α-Al2O3 (space group R-3c); r2SCAN0; high-frequency dielectric constant ε$_∞$: 2.92; vs observed: electronic permittivity = 3.1 (single crystal, 300 K)
Br$_2$CuO$_2$Sr$_2$ (space group I4/mmm), at the r2SCAN+U+rVV10 geometry; HSE06 (remark: on the structure from r²SCAN+U+rVV10); high-frequency dielectric constant ε$_∞$: 3.97
montebrasite (AlHLiO$_5$P); revPBE+D3; high-frequency dielectric constant ε$_∞$: 2.77
perovskite CoF$_3$Rb; PBE+D3; high-frequency dielectric constant ε$_∞$: 3.13; vs observed: electronic permittivity = 2.18 (infrared reflectivity fit)
inverse perovskite BaF$_3$Li; PBE+D3; high-frequency dielectric constant ε$_∞$: 2.62
B$_4$C (space group Cm); PBE; high-frequency dielectric constant ε$_∞$: 7.03
zircon-type O$_4$PTb; RPBE; high-frequency dielectric constant ε$_∞$: 3.25
MgO$_5$Te$_2$ (space group Pbcn); LDA; high-frequency dielectric constant ε$_∞$: 4.85